DFT results

* Be$_{3}$CS (P3m1, No. 156), -3.6% biaxial strain in the (0001) plane, other dimensions held: PBE+D3(BJ) (remark: without LO-TO splitting) highest zone-center phonon 782 cm-1
* W3MoO12 (Pmm2): PET-OMat-S (machine-learned potential) (remark: without LO-TO splitting) highest zone-center phonon 988 cm-1
* Ge$_{3}$Si (P3m1, No. 156), +1.2% biaxial strain in the (0001) plane: MACE-MPA-0 (machine-learned potential) (remark: without LO-TO splitting) highest zone-center phonon 322 cm-1
* ZnHgS2 (P-4m2), +1.5% uniaxial strain along [100], other dimensions held: DFT (PBEsol) (remark: without LO-TO splitting) highest zone-center phonon 292 cm-1
* gold aluminum oxide AuAlO$_{2}$ (R$\bar{3}$m, No. 166): MACE-MPA-0 (machine-learned potential) (remark: without LO-TO splitting) highest zone-center phonon 583 cm-1
* ZnTe (F-43m), +1.5% uniaxial strain along [110]: DFT (PBE) (remark: without LO-TO splitting) highest zone-center phonon 168 cm-1 [expt.: unstrained ZnTe (zinc blende, F-43m): highest zone-centre phonon = 177 cm⁻¹ (single crystal, 300 K, off-resonance Raman)]
* B3 AlP: r²SCAN+D3(BJ) (remark: without LO-TO splitting) highest zone-center phonon 445 cm-1 [expt.: zone-centre TO phonon = 54.5 meV (zincblende)]
* InBN$_{2}$ (P3m1, No. 156): MACE-MPA-0 (machine-learned potential) (remark: without LO-TO splitting) highest zone-center phonon 1187 cm-1
* In$_{2}$SeS (P$\bar{3}$m1, No. 164), -3% biaxial strain in the (0001) plane: PBE+D3(BJ) (remark: without LO-TO splitting) highest zone-center phonon 293 cm-1
* LaAgSTe (P21/c): MACE-MPA-0 (machine-learned potential) (remark: without LO-TO splitting) highest zone-center phonon 237 cm-1
* Al2PSb (R3m), -0.8% biaxial strain in the (0001) plane: DFT (PBEsol) (remark: without LO-TO splitting) highest zone-center phonon 416 cm-1
* In$_{2}$Al$_{3}$AsSb$_{4}$ (Imm2, No. 44): MACE-MPA-0 (machine-learned potential) (remark: without LO-TO splitting) highest zone-center phonon 296 cm-1
* Pb2SeTe (R3m): SevenNet-l3i5 (machine-learned potential) (remark: without LO-TO splitting) highest zone-center phonon 138 cm-1
* PbZrO2Se (P4/mmm): DFT (PBE) (remark: without LO-TO splitting) highest zone-center phonon 368 cm-1
* tetragonal Ti2TaMoRu4 (No. 123): PET-OMat-S (machine-learned potential) (remark: without LO-TO splitting) highest zone-center phonon 265 cm-1
* cadmium zinc tin oxide CdZnSnO$_{4}$ (Imma, No. 74): SevenNet-0 (machine-learned potential) (remark: without LO-TO splitting) highest zone-center phonon 564 cm-1
* Si2CGe (P3m1): PET-OMat-S (machine-learned potential) (remark: without LO-TO splitting) highest zone-center phonon 679 cm-1
* ZnCdSSe (R3m, No. 160): DFT (PBEsol) (remark: without LO-TO splitting) highest zone-center phonon 299 cm-1
* ZrSSe, sheet, +1% biaxial strain in its plane: SevenNet-l3i5+D3(BJ) (machine-learned potential) (remark: without LO-TO splitting) highest zone-center phonon 335 cm-1
* intermetallic Co$_{3}$Cu$_{3}$Sn$_{2}$ (R3m, No. 160): MACE-MPA-0 (machine-learned potential) (remark: without LO-TO splitting) highest zone-center phonon 238 cm-1
* Zn2SSe (P3m1), at 2 GPa: PET-OMat-S+D3(BJ) (machine-learned potential) (remark: without LO-TO splitting) highest zone-center phonon 344 cm-1
* Li$_{4}$TiCO$_{6}$ (C2, No. 5): MACE-MPA-0 (machine-learned potential) (remark: without LO-TO splitting) highest zone-center phonon 1404 cm-1
* rhombohedral Cd4SSeTe2 (R3m): PET-OMAD-S (machine-learned potential) (remark: without LO-TO splitting) highest zone-center phonon 264 cm-1
* Mn2RhCo (Fm-3m): SevenNet-0 (machine-learned potential) (remark: without LO-TO splitting) highest zone-center phonon 241 cm-1
* rhombohedral perovskite LaAlO$_{3}$: PET-OMat-S+D3(BJ) (machine-learned potential) (remark: without LO-TO splitting) highest zone-center phonon 753 cm-1
* anatase (TiO$_{2}$), -2% uniaxial strain along [001]: DFT-LDA (remark: without LO-TO splitting) highest zone-center phonon 633 cm-1 [expt.: unstrained TiO2 (anatase, I41/amd): highest zone-centre phonon = 639 cm⁻¹ (powder, Raman)]
* Li3N (P6/mmm), +2% biaxial strain in the (0001) plane, other dimensions held: r2SCAN meta-GGA (remark: without LO-TO splitting) highest zone-center phonon 683 cm-1
* indium gallium aluminum nitride In$_{2}$GaAlN$_{4}$ (P2$_{1}$, No. 4), +3% shear strain between [100] and [010]: DFT (PBEsol) (remark: without LO-TO splitting) highest zone-center phonon 696 cm-1
* intermetallic YGa$_{2}$ (P6/mmm, No. 191), -1.5% uniaxial strain along [0001]: r2SCAN meta-GGA (remark: without LO-TO splitting) highest zone-center phonon 277 cm-1
* titanium tantalum carbide TiTaC$_{2}$ (P4/mmm, No. 123), -1% uniaxial strain along [100]: DFT (PBEsol) (remark: without LO-TO splitting) highest zone-center phonon 639 cm-1
* hafnium zirconium oxide HfZr$_{3}$O$_{8}$ (P1, No. 1): SevenNet-l3i5 (machine-learned potential) (remark: without LO-TO splitting) highest zone-center phonon 721 cm-1
* lithium tantalum vanadium oxide Li$_{2}$TaVO$_{6}$ (R$\bar{3}$, No. 148): DFT (PBE) (remark: without LO-TO splitting) highest zone-center phonon 855 cm-1